Calculated properties

compound & space group & system & measured & functional & result \\
\hline
AgIn2AsTe2 & I-4m2 & - & - & r²SCAN & D_calc 5.75 g/cm³; E_compound − E_competing phases 12 meV per atom; atomisation energy per atom 2.88 eV/atom \\
silicon monoselenide & C2/m, #12 & - & - & HSE06 & HSE06 Fermi surface complexity factor for electrons 1.3; HSE06 electron effective mass along the lightest direction 0.21 m₀; largest principal electron effective mass (HSE06) 1.03 m₀; HSE06 minimum direct CB1–CB2 splitting near the CBM 1.27 eV; assured Nv*K* for electrons (HSE06) 1.3; assured electron density-of-states effective mass (HSE06) 0.45 m₀ \\
C3 Hf2 Sc1(10-12) slab & P-3m1, #164 & - & - & r²SCAN & γ_surf 1.77 J/m2 \\
Co2 Fe1 Mn1 & Fm-3m, #225 & - & - & r²SCAN, from the optical spectrum & Drude plasma frequency 3.36 eV \\
Ag1 Al2 Cu1 S4 & I-4, #82 & - & - & HSE06 & theoretical direct band gap 2.97 eV \\
La5 O12 V2 & C2, #5 & - & - & r²SCAN+U & formation enthalpy -3.42 eV/atom \\
B1 Sb1 Zr2 & P63/mmc, #194 & - & - & r²SCAN & modulus of rigidity 65 GPa; elastic modulus (E) 165 GPa \\
K3NaRu2O8 & C2/c & - & - & r²SCAN & formation enthalpy -1.48 eV/atom \\
Hf6PtAl2 & P-62m & (20-21) surface & - & r²SCAN & γ_surf 2.05 J/m2 \\
Co2 Ni15 Sc2 & P63/mmc, #194 & - & - & r²SCAN & mean atomic volume 11.8 Å^3/atom \\
ZnInPS & R3m & - & - & phonons at Γ and the response to a field (r²SCAN) & zero-frequency dielectric constant ε(0) given to AMSET 11.1; effective polar phonon energy 38 meV \\
YPd5As & P4/mmm & (001) surface & - & r²SCAN & γ_surf 1.15 J/m2 \\
Al1 C1 Co2 La2 & Immm, #71 & - & - & r²SCAN & bulk elastic modulus 87 GPa \\
CsMgVF6 & Imma & - & - & r²SCAN+U & mean atomic volume 15.4 Å^3/atom \\
C3 Hf2 Ta2 & C2/m, #12 & - & - & r²SCAN & theoretical band gap 0.00 eV \\
CsHoTe2 & P63/mmc & - & - & r²SCAN+rVV10 & modulus of rigidity 19 GPa; elastic modulus (E) 47 GPa \\
C2 Y3 & P-3m1, #164 & - & - & vdW-DF-cx & D_calc 4.76 g/cm³; E_compound − E_competing phases 12 meV per atom; total DOS at the Fermi energy 0.45 per eV per atom \\
Mg2GaSbO6 & R3 & - & - & r²SCAN & hydrostatic piezoelectric coefficient dh 0.71 pC/N; algebraically smallest principal piezoelectric strain constant under a polar-axis field 0.0 pC/N; max. piezoelectric shear coefficient d_shear 2.5 pC/N; maximum thickness-shear electromechanical coupling coefficient k² 0.5 % \\
P3 Pd7 Sr2 Zn1 & I-4m2, #119 & - & - & r²SCAN with the coupling to phonons & linear specific heat coefficient γel (r2SCAN, incl. any SOC correction) 16.23 mJ/(mol K²) \\
B1 O3 P1 Sr3 & P63/mmc, #194 & - & - & r²SCAN+rVV10 & largest principal value of the r2SCAN BTE lattice thermal conductivity tensor at 300 K 3.48 W/(m K) \\
Ca2P2Se6 & P21/c & temperature: 300, mass of: Ca, mass: 207.2 & - & Boltzmann equation in r²SCAN+rVV10, with Ca's mass set to 207.2 & relative coherence contribution to the lattice thermal conductivity at 300 K (BTE, r2SCAN, one element's mass changed) 14.76 %; four-phonon contribution to the total scattering rate of heat-carrying phonons at 300 K with one element's mass modified (BTE, r2SCAN) 16.5 %; phonon mean free path at 50% cumulative lattice thermal conductivity at 300 K (BTE, r2SCAN, one element's mass changed) 31.5 nm; κL along a at 300 K (BTE, r2SCAN, one element's mass modified) 0.77 W/(m K); b-direction κph at 300 K from the Peierls–Boltzmann equation at the r²SCAN level, with one element assigned a different atomic mass 0.77 W/(m K); c-axis lattice thermal conductivity at 300 K from the Boltzmann transport equation in r2SCAN with the atomic mass of one element altered 0.72 W/(m K) \\
Al1 S4 Y5 & I4/m, #87 & - & - & r²SCAN & modulus of rigidity 53 GPa; elastic modulus (E) 130 GPa \\
AlSb(BO3)2 & R-3 & - & - & a symmetry test for piezoelectricity & highest thin-film figure of merit for energy harvesting (e31,f²/ε) 0.0 GPa; hydrostatic piezoelectric coefficient dh 0.0 pC/N; max. piezoelectric shear coefficient d_shear 0.0 pC/N; maximum thickness-shear electromechanical coupling coefficient k² 0.0 % \\
Be1 Se2 Zn1 & I-42d, #122 & - & - & DD-r²SCANH with spin-orbit coupling & theoretical band gap 3.94 eV \\
Mg1 Se4 Zn3 & P-43m, #215 & temperature: 300, mass of: Zn, mass: 112.4 & - & Boltzmann equation in r²SCAN+rVV10, with Zn's mass set to 112.4 & relative coherence contribution to the lattice thermal conductivity at 300 K (BTE, r2SCAN, one element's mass changed) 1.00 %; four-phonon contribution to the total scattering rate of heat-carrying phonons at 300 K with one element's mass modified (BTE, r2SCAN) 13.0 %; phonon mean free path at 50% cumulative lattice thermal conductivity at 300 K (BTE, r2SCAN, one element's mass changed) 172.2 nm; κL along a at 300 K (BTE, r2SCAN, one element's mass modified) 8.87 W/(m K); b-direction κph at 300 K from the Peierls–Boltzmann equation at the r²SCAN level, with one element assigned a different atomic mass 8.87 W/(m K); c-axis lattice thermal conductivity at 300 K from the Boltzmann transport equation in r2SCAN with the atomic mass of one element altered 8.87 W/(m K) \\
Ho1 In5 Zn1(111) slab & P4/mmm, #123 & - & - & r²SCAN+rVV10 & E_vac − EF 3.95 eV \\
Ge6 Pt4 Y3(101) slab & P21/m, #11 & - & - & r²SCAN & γ_surf 1.14 J/m2 \\
zirconium triselenide & P21/m, #11 & - & - & rev-vdW-DF2 & D_calc 5.71 g/cm³; E_compound − E_competing phases -55 meV per atom \\
ScAl3N4 & Amm2 & - & - & r²SCAN & D_calc 3.31 g/cm³; E_compound − E_competing phases 201 meV per atom; atomisation energy per atom 5.82 eV/atom \\
Ba3 In4 O9 & R32, #155 & - & - & r²SCAN+rVV10 & modulus of rigidity 50 GPa; elastic modulus (E) 131 GPa \\
Rh2 Si1 Sn1 & Pmmn, #59 & - & - & r²SCAN & modulus of rigidity 72 GPa; elastic modulus (E) 188 GPa \\
TiSn2O4 & P42/mbc & - & optical gap 1.5 eV (roughly, the onset of the photovoltage, at an unstated temperature, by surface photovoltage spectroscopy, on a powder) & HSEsol & theoretical direct band gap 1.93 eV; theoretical fundamental gap including spin–orbit effects 1.88 eV; D_calc 5.55 g/cm³; E_compound − E_competing phases 45 meV per atom \\